DFT results

At the HSE06 hybrid DFT level, Pb3ZnSTe3 (R3m) shows a mean electron effective mass of 0.19 m_e. At the PET-OMat-S (machine-learned potential) level, CaPd₂Sn (R3̄m, No. 166) (uniaxial strain ε = +3% along [11̄00]) shows an energy relative to the unstrained cell of 6.204 meV/atom and a uniaxial stress, positive in tension of 2.938 GPa. At the DFT (PBEsol) level, In₂GaAlSb₃As (P1, No. 1) ((001) biaxial strain, ε = +1%) shows an energy relative to the unstrained cell of 1.277 meV/atom and a mean in-plane stress, positive in tension of 0.657 GPa. At the BEEF-vdW level, TaFe₂Rh (I4/mmm, No. 139) (with the lattice vectors of CrFe₂Rh) shows a net magnetic moment of 0.99 μB/atom. At the DFT (PBEsol) level, PtAu₃ (P4/mmm, No. 123) shows a density of states within about 0.2 eV of the Fermi level of 0.415 states/eV per atom, a mean Fermi velocity of 7.661 10⁵ m/s, a shear modulus (Hill average) of 31.47 GPa, a Young's modulus (Hill average) of 89.67 GPa, an elastic constant C11 of 240.2 GPa and an elastic constant C12 of 167.9 GPa. According to r2SCAN meta-GGA, rocksaline MgMoN₂ (uniaxial strain ε = -0.8% along [112̄0]) has a lattice constant a of 2.910 Å, a lattice constant c of 10.53 Å, a density of 6.410 g/cm³, a mean distance to the nearest neighbour of 2.121 Å, a shortest distance from N to its first shell of neighbours of 2.114 Å and a longest distance from N to its first shell of neighbours of 2.151 Å. When unstrained MgMoN2 (P63/mmc) is measured, a = 2.924 Å (powder XRD). At the rVV10 level, LaYRuPd (F4̄3m, No. 216) shows a formation energy of -0.52 eV/atom. At the DFT (PBEsol) level, GeTiO4 (C2221) (remark: without LO-TO splitting) shows a highest zone-center phonon frequency of 998 cm-1. At the DFT (PBEsol) level, AgSbSe (C2/m, No. 12) shows a volume of 24.1 Å³/atom. At the r2SCAN meta-GGA level, Au2CdHfSe2Te2 (Fmm2) (on the lattice of Ag2CdHfSe2Te2) (remark: without LO-TO splitting) shows a highest zone-center phonon frequency of 216 cm-1. According to MS2, Ca₂PdPtGa₄Sn₂ (Amm2, No. 38) (remark: doubtful: it includes the strain energy of another functional's geometry) has an energy of mixing from CaPdGa2Sn and CaPtGa2Sn in the I4mm structure of 0.627 meV/atom. According to MS-B86bl, ilmenite-type zinc metatitanate (uniaxial strain ε = +0.75% along [0001]) has an energy relative to the unstrained cell of 0.497 meV/atom and a uniaxial stress, positive in tension of 1.725 GPa.